Simulation summary

As measured, Ga0.5In0.5P (alloy, F-43m) has a band gap of 1.9 eV (298 K, direct, random alloy (disordered Ga/In)). We ran PBE0@PBE on orthorhombic InGaP2 in Pmn21, no. 31 and found that its computed energy band gap is 2.51 eV.

Measurements on bulk Si (diamond structure, Fd-3m) find a band gap of 1.1 eV (0 K). We ran vdW-DF-cx on the c-silicon (001) surface (10.9 Å film, hydrogen-capped) and found that its computed energy band gap is 1.17 eV.

When beta-germanium nitride is calculated with HSE06@PBE, the computed energy band gap is 3.72 eV.

When monoclinic TiSi4C5 in Cm, no. 8 is calculated with HSE06 hybrid DFT, the computed energy band gap is 1.82 eV.

We ran r2SCAN meta-GGA on a 2D sheet of rhombohedral GeSb2Se2Te2 in R3m, no. 160 (1 layer) and found that its computed energy band gap is 0.58 eV.

We ran DFT (PBEsol) on the (11-20) surface plane of trigonal ZnSiN2 (zinc silicon nitride) in P3m1, no. 156 (7.6 Å film) and found that its computed energy band gap is 1.09 eV.

In experiments on GeS (Pnma), the band gap is 1.6 eV (nanostructure, 60 layers, absorption edge). We ran PBE0@PBE on a 2D sheet of α-germanium monosulfide (3 layers) and found that its computed energy band gap is 2.60 eV.

Experiment gives H2NiO2 (P-3m1) an optical gap of 3.7 eV (approximate, p-type, discharged electrode material, optical absorption). When a sheet of H2NiO2 in P-3m1 (2 layers) is calculated with r2SCAN meta-GGA, the computed energy band gap is 1.99 eV.